Calculated properties

Within DFT (PBEsol), B1 barium telluride (+1.5% isotropic strain within the (001) plane) is found to have a computed minimum direct energy gap of 1.817 eV.
tetragonal Ba2ScO3F (P4/nmm, No. 129) (using the Ba2YO3F cell parameters) was studied in DSH, where its computed minimum direct energy gap equals 6.847 eV.
Within DD-r2SCANH, tetragonal SrSe3 (P-421m, No. 113) (using the SrS3 cell parameters) is found to have a computed minimum direct energy gap of 1.982 eV.
rhombohedral Mg6CdO7 (R-3m, No. 166) (using the Mg6ZnO7 cell parameters) was studied in mBJ, where its computed minimum direct energy gap equals 4.467 eV.
cubic CaPdF6 (Fm-3m, No. 225) (+3% isotropic strain within the (111) plane) was studied in LC-ωPBE, where its computed minimum direct energy gap equals 10.15 eV.
Within hybrid DFT (HSE06), tetragonal CaAl2Te4 (P4/nbm, No. 125) is found to have a computed minimum direct energy gap of 2.066 eV.
Within hybrid DFT (HSE06), rhombohedral AlB3P4 (R3m, No. 160) is found to have a computed minimum direct energy gap of 2.104 eV.
Within hybrid DFT (HSE06), rhombohedral Al4P2AsSb (R3m, No. 160) is found to have a computed minimum direct energy gap of 1.417 eV.
Within DD-RSH-CAM+SOC, orthorhombic PbCd4Se5 (Imm2, No. 44) is found to have a computed minimum direct energy gap of 2.402 eV.
Within hybrid DFT (HSE06), cubic ZrAuIn (F-43m, No. 216) (using the TiAuIn cell parameters) is found to have a computed minimum direct energy gap of 0.927 eV.
orthorhombic YSeI (Pmmn, No. 59) (-3% isotropic strain within the (001) plane) was studied in HSE06+D3, where its computed minimum direct energy gap equals 2.937 eV, its energy relative to the unstrained structure equals 16.61 meV atom⁻¹ and its average in-plane normal stress (+ tensile, − compressive) equals -2.475 GPa.
hexagonal YHBrI (P63mc, No. 186) (uniaxial strain ε = +1% along [0001]) was studied in MGGAC, where its computed minimum direct energy gap equals 4.130 eV.
Ba4PbTe5 (I4/mmm) was studied in DD-RSH-CAM, where its computed minimum direct energy gap equals 2.070 eV.
Within DFT (PBEsol), tetragonal Hf2Pt2TlSb (I-42d, No. 122) is found to have a computed minimum direct energy gap of 0.795 eV.
Within hybrid DFT (HSE06), rhombohedral MgCdO2 (R-3m, No. 166) (+2% isotropic strain within the (0001) plane) is found to have a computed minimum direct energy gap of 3.310 eV, an energy relative to the unstrained structure of 7.569 meV atom⁻¹ and an average in-plane normal stress (+ tensile, − compressive) of 5.495 GPa.
Within DFT (PBEsol), monoclinic In3AlAs4 (Pm, No. 6) (remark: doubtful: the gap is so narrow that the bands may be crossed or inverted) is found to have a computed minimum direct energy gap of 0.103 eV.
ZnAl2Te4 (I-4) was studied in DFT (PBEsol), where its computed minimum direct energy gap equals 1.664 eV.
Experiment gives LuVO4 (I41/amd) a band gap of 3.8 eV (single crystal). zircon-type lutetium orthovanadate (I41/amd, No. 141) was studied in hybrid DFT (HSE06), where its computed minimum direct energy gap equals 4.478 eV.
Within optB88-vdW, β-yttrium disilicate is found to have a computed minimum direct energy gap of 4.853 eV.
orthorhombic KScTi2O6 (Imm2, No. 44) was studied in PBEsol+U, where its computed minimum direct energy gap equals 2.741 eV.
Zn2HgAsI3 (Pm) was studied in DFT-LDA, where its computed minimum direct energy gap equals 0.725 eV.
orthorhombic HfPb2GeO8 (Pmmm, No. 47) was studied in hybrid DFT (HSE06), where its computed minimum direct energy gap equals 1.474 eV.
In the lab, SiP (Cmc21) shows a band gap of 1.71 eV. Within HSE06+D3(BJ), trigonal SiP (silicon phosphide) (P-3m1, No. 164) is found to have a computed minimum direct energy gap of 2.648 eV.
monoclinic Al4SbP3 (P21, No. 4) (using the Al4SbAs3 cell parameters) was studied in DFT (r2SCAN), where its computed minimum direct energy gap equals 0.775 eV.
orthorhombic Ga3AlP2Sb2 (Cmm2, No. 35) (+4.5% strain along the [001] axis, no transverse cell relaxation) was studied in DFT (PBEsol) (remark: doubtful: the gap is so narrow that the bands may be crossed or inverted), where its computed minimum direct energy gap equals 0.033 eV.
trigonal HfTi2SiC4 (P3m1, No. 156) was studied in hybrid DFT (HSE06), where its computed minimum direct energy gap equals 1.626 eV.
monoclinic RbK2InCl4 (P2/m, No. 10) was studied in hybrid DFT (HSE06), where its computed minimum direct energy gap equals 4.409 eV.
Within HISS, monoclinic AlInSi2S6 (Cm, No. 8) (uniaxial strain ε = +1.2% along [100]) is found to have a computed minimum direct energy gap of 2.871 eV.
InGa2BAs4 (R3m) (-1.6% biaxial strain in the (0001) plane) was studied in HISS (remark: doubtful), where its computed minimum direct energy gap equals 0.485 eV.
trigonal Sr3As2 (strontium arsenide) (P-3m1, No. 164) was studied in hybrid DFT (HSE06), where its computed minimum direct energy gap equals 1.420 eV.
Experiment gives SrHfO3 (Pnma) a band gap of 6.1 eV (film, spectroscopic ellipsometry). rhombohedral SrHfO3 (strontium hafnate) (R-3, No. 148) (+2% isotropic strain within the (0001) plane) was studied in DFT-LDA, where its computed minimum direct energy gap equals 4.287 eV.
Ba2AlTaO6 (P4/mmm) was studied in hybrid DFT (HSE06), where its computed minimum direct energy gap equals 2.725 eV.